compound & space group & case & method & remark & calculated smallest direct gap [eV] & observed \\
\hline
C40 CrSi2 & P6222 & - & MGGAC & - & 0.878 & smallest direct gap = 0.67 eV (optical absorption) \\
CuAg$_{3}$Cl$_{4}$ & I-42m & (100)-plane biaxial strain: +3.6% & DD-r2SCANH & - & 3.064 & - \\
Al$_{4}$As$_{3}$Bi & P-43m & - & GW (G0W0 from r2SCAN) & - & 1.133 & - \\
MoSSe & P3m1 & - & r2SCAN+D3(BJ) & - & 1.173 & - \\
TiHfO$_{4}$ & Pmn2$_{1}$ & at the lattice parameters of HfZrO$_{4}$ & HSEsol & - & 2.687 & - \\
Mg2PbSiAs4 & I-4 & - & DFT-r2SCAN & - & 0.972 & - \\
SnCdK$_{2}$S$_{4}$ & I-42m & P = 1.5 GPa & DSH & - & 4.075 & - \\
Sn3S2BrCl & Cm & - & DFT-PBEsol & - & 0.618 & - \\
Ca3PBr3 & Pm-3m & - & HSEsol & - & 2.481 & - \\
CdAs$_{2}$ & I4$_{1}$22 & uniaxial strain ∥ [110]: -2.4%, transverse dimensions constant & M06-HF & - & 5.388 & - \\
CuGePS & R3m & sheared by +2.25% between the [1-100] and [11-20] axes & HISS & doubtful & 1.124 & - \\
InAl3As2SbP & Pm & - & DFT-r2SCAN & - & 1.004 & - \\
KHI$_{2}$ & I4/mcm & - & DFT-HSE06 & - & 4.768 & - \\
CdZnSr$_{4}$P$_{2}$As$_{2}$ & Pm & - & r2SCANh & - & 1.210 & - \\
Sn$_{2}$PbZnP$_{3}$Sb & P1 & (100)-plane biaxial strain: -0.5% & SOGGA11-X & - & 2.520 & - \\
Sn$_{2}$GeSi & C2 & [100] axis strained uniaxially by +1.2% & v2-sregTM & doubtful: the gap is so narrow that the bands may be crossed or inverted & 0.216 & - \\
CdPb$_{2}$I$_{6}$ & P-31m & - & DD-RSH-CAM & - & 3.784 & - \\
BeAg2TiSe4 & I-4 & - & DFT (LDA) & - & 1.284 & - \\
B2NP & P-4m2 & -1.5% biaxial strain in the (110) plane & DFT-HSE06 & - & 2.097 & - \\
beta-cristobalite SiO2 & I-42d & +4.5% biaxial strain in the (100) plane & OFR2 & - & 5.446 & unstrained SiO2 (P42/mnm): optical gap = 8.75 eV (single crystal, 290 K, optical absorption threshold) \\
Ga$_{3}$In$_{5}$As$_{8}$ & R3m & - & DFT-HSE06 & - & 0.396 & - \\
Zn$_{2}$CaK$_{2}$Te$_{4}$ & C2/m & at the lattice parameters of K$_{2}$CaCd$_{2}$Te$_{4}$ & DFT-r2SCAN & - & 1.656 & - \\
ZnO & P3m1 & (0001)-plane biaxial strain: -2.4% & DD-RSH-CAM & - & 3.808 & unstrained ZnO (wurtzite, P63mc): band gap = 3.35 eV (300 K, direct) \\
SnC & P3m1 & (0001) biaxial strain, ε$_{∥}$ = +2.4%, ε$_{⊥}$ = 0 & TASK & - & 0.965 & - \\